DFT results

Q: What does PET-OMat-S (machine-learned potential) give for ordered Hf0.75Zr0.25 (Pmm2, orthorhombic) (ε_biax = -2.4% in the (010) plane)?
A: The mean atomic volume is 21.9 Å^3/atom.

Task: estimate the DFT (LDA) result for TaMo5N6 (C2/m, monoclinic) (ε_biax = +3% in the (001) plane).
Answer: mean atomic volume 10.2 Å^3/atom

Task: estimate the rigid-ion Morse (force field) result for TiSn2SiO8 (P3m1) (at 2 GPa).
Answer: mean atomic volume 23.7 Å^3/atom

Q: What does DFT-PBE give for BiRuFe2O6 (R3, rhombohedral)?
A: The mean atomic volume is 11.9 Å^3/atom.

Task: estimate the PET-OMat-S (machine-learned potential) result for Sn3GeO8 (C2/m) (+1.5% biaxial strain in the (010) plane).
Answer: mean atomic volume 12.1 Å^3/atom

Q: What does PET-OMAD-S (machine-learned potential) give for ordered Sn0.5Ge0.5 (C2/m, monoclinic)?
A: The mean atomic volume is 22.5 Å^3/atom.

Q: What does MACE-MPA-0+D3(BJ) (machine-learned potential) give for Ce2CdSnO6 (R3)?
A: The mean atomic volume is 15.4 Å^3/atom.

Q: What does MACE-MPA-0 (machine-learned potential) give for L12 Ni3Mn (Pm-3m, cubic) (ε_biax = -1% in the (111) plane)?
A: The mean atomic volume is 11.3 Å^3/atom.
Experiment gives unstrained Ni3Mn (Pm-3m) a volume of 11.60 Å³/atom (diffraction).

Q: What does DFT-PBEsol give for In4B4As3Bi5 (Pmm2, orthorhombic)?
A: The mean atomic volume is 25.0 Å^3/atom.

Task: estimate the DFT (r2SCAN) result for WAl5 (P6322, hexagonal).
Answer: mean atomic volume 15.1 Å^3/atom

Task: estimate the DFT-PBE result for MnCuZnAl (P4mm, tetragonal) (at a pressure of 8 GPa).
Answer: mean atomic volume 12.4 Å^3/atom

Task: estimate the PBE+D3(BJ) result for In4Te2SeS (P3m1) (P3m1 order with 25% unlike pairs).
Answer: mean atomic volume 31.6 Å^3/atom

Task: estimate the DFT-PBEsol result for NaLi2F3 (P2/m, monoclinic) (ε_biax = +1% in the (010) plane).
Answer: mean atomic volume 9.8 Å^3/atom

Task: estimate the PBE+D3(BJ) result for NbAsBr (P3m1, trigonal).
Answer: mean atomic volume 21.1 Å^3/atom

Q: What does PET-OMat-S+D3(BJ) (machine-learned potential) give for BeTe2 (Pa-3, cubic)?
A: The mean atomic volume is 22.1 Å^3/atom.

Task: estimate the PET-MAD-S 1.6 (machine-learned potential) result for IrPd2NiGe2 (P-4m2, tetragonal) (under uniaxial strain of -0.8% in the [001] direction).
Answer: mean atomic volume 14.5 Å^3/atom